| crystal | symmetry | system | method | remark | result | observed |
|---|---|---|---|---|---|---|
| CoCu | R-3m | (11-20) surface, 5.0 Å film | PBE | - | D(E) averaged from about 0.2 eV below to about 0.2 eV above EF 1.033 states/eV per atom; spin polarisation of the electronic states near the Fermi level -60.59 %; maximum site-projected spin moment 1.870 μB | - |
| Mo2S3Se | P3m1 | neutral antisite sulfur on the selenium sublattice, 24-atom cell, from the pure elements | PBE+D3(BJ) | - | energy of formation -0.6 eV | - |
| GaAl3P3As | R3m | (11-20)-oriented surface, 9.7 Å film | r2SCAN+rVV10 | - | E_vac − E_CBM 4.6 eV | - |
| Si5C | I-4m2 | - | r2SCAN | - | lattice parameter a 3.580 Å; unit-cell edge length c 15.43 Å; crystal density 2.559 g/cc; average nearest-neighbor distance 2.168 Å; closest contact distance among atoms other than hydrogen 2.050 Å | - |
| CoTi | - | slab cut parallel to the (110) plane, about 8 Å thick | PBE | - | theoretical E_gap 0.0 eV | - |
| calcite-type GaBO3 | R-3c | Zn substituting for B, 1 in 8 | HSE03 | - | theoretical largest spacing between adjacent energy levels near the Fermi level 4.753 eV; theoretical E_LUMO − E_HOMO 0.000 eV; total magnetization of the cell 1 μB; maximum site-projected spin moment 0.207 μB | - |
| pyrite-type CdS2 | Pa-3 | selenium atom occupying a sulfur lattice site, 1 in 16 | LDA | - | theoretical largest spacing between adjacent energy levels near the Fermi level 0.855 eV; theoretical E_LUMO − E_HOMO 0.855 eV | - |
| GaAlO3 | R3c | lead atom occupying an aluminum lattice site, 1 in 8 | PBEsol | - | theoretical largest spacing between adjacent energy levels near the Fermi level 1.976 eV; theoretical E_LUMO − E_HOMO 0.000 eV | GaAlO3 (alloy, R-3c): band gap = 6.45 eV (film, XPS energy-loss onset) |
| CdMnTi2O6 | Pc | aluminum atom occupying a cadmium lattice site, 1 in 4 | PBEsol | not the ground state | lattice parameter a 5.162 Å; lattice constant b 5.316 Å; unit-cell edge length c 9.129 Å; mean dopant-site bond length (CN = 8) 2.226 Å; lattice volume change on a per-atom basis -2.020 % | - |
| MoO3-II | P21/m | freestanding sheet, 1 layer | GLLB-SC | - | harmonic average of the effective mass of holes over crystal directions 1.385 mₑ | - |
| body-centered cubic Ta | - | - | PBEsol | - | D(E) averaged from about 0.4 eV below to about 0.4 eV above EF 1.309 states/eV per atom | - |
| MgCdS2 | R-3m | (11-20)-oriented surface, 7.6 Å film | PBE | - | ionisation energy 5.3 eV | - |